First-principles data

LuCuO2 (R-3m), hole transport by r²SCAN + spin-orbit coupling -> thermoelectric power at 600 K and a carrier density of 1e+18 cm⁻³ 848 μV K⁻¹, thermoelectric power at 600 K and a carrier density of 1e+19 cm⁻³ 650 μV K⁻¹, thermoelectric power at 600 K and a carrier density of 1e+20 cm⁻³ 451 μV K⁻¹, thermoelectric power at 600 K and a carrier density of 1e+21 cm⁻³ 253 μV K⁻¹
BiAsSe3 (R3m) by r²SCAN + spin-orbit coupling (remark: The undoped crystal's own electrons and holes change the coefficient by 10 μV/K or more up to 10¹⁹ per cm³ at 600 K and up to 10²⁰ at 900 K, and the second set's often at heavier doping and lower temperature too. Those values, of which some even have their sign reversed, hang on the gap, and on giving electrons and holes the same relaxation time. r2SCAN usually makes a gap too narrow. HSE06 gives these bands a gap of 0.46 eV) -> intrinsic conductivity normalised by the relaxation time τ at 300 K 0.0026 ×10¹⁸ per Ω m s, intrinsic conductivity normalised by the relaxation time τ at 600 K 0.20 ×10¹⁸ per Ω m s, intrinsic conductivity normalised by the relaxation time τ at 900 K 1.1 ×10¹⁸ per Ω m s
Pt2SnSe6 (C2/m) by r²SCAN+rVV10 -> mean on-site force constant Φ_ii of Pt 304 N/m, mean on-site force constant Φ_ii of Sn 158 N/m, mean on-site force constant Φ_ii of Se 141 N/m
YPaSe4 (C2/m), at 600 K by r²SCAN+rVV10 -> percentage ratio of third-order to harmonic forces under classical thermal sampling 27, percentage of the inverse lifetime of heat-carrying phonons due to four-phonon collisions 17, wave-like tunneling share of κ_L in percent 3
HfTiO4 (P-1), holes by HSE06 + spin-orbit coupling -> thermoelectric power at 900 K and a carrier density of 1e+18 cm⁻³ 852 μV K⁻¹, thermoelectric power at 900 K and a carrier density of 1e+19 cm⁻³ 653 μV K⁻¹, thermoelectric power at 900 K and a carrier density of 1e+20 cm⁻³ 456 μV K⁻¹, thermoelectric power at 900 K and a carrier density of 1e+21 cm⁻³ 264 μV K⁻¹
elpasolite Cs2KScCl6, hole transport by HSE06 + spin-orbit coupling -> thermoelectric power at 600 K and a carrier density of 1e+18 cm⁻³ 798 μV K⁻¹, thermoelectric power at 600 K and a carrier density of 1e+19 cm⁻³ 599 μV K⁻¹, thermoelectric power at 600 K and a carrier density of 1e+20 cm⁻³ 401 μV K⁻¹, thermoelectric power at 600 K and a carrier density of 1e+21 cm⁻³ 202 μV K⁻¹
21R-SiC by hybrid DFT (HSE06) -> ε_inf 6.45, optical index n 2.54, optical birefringence 0.028, sub-bandgap reflectance 0.189, α_e 3.18 Å³ per formula unit; vs expt.: SiC (21-layer polytype, R3m): size of the birefringence = 0.0382 (doped, at 584 nm, interference fringes in a prism); SiC (3C, F-43m): electronic permittivity = 6.52 (300 K); SiC (moissanite, P63mc): refractive index = 2.69 (single crystal)
BaLu2Te4 (Pnma), at 300 kelvin by r²SCAN+rVV10 -> median heat-carrier speed in the most thermally conductive direction 1.1 km s⁻¹, median τ_ph (heat carriers, highest-κ direction) 14 ps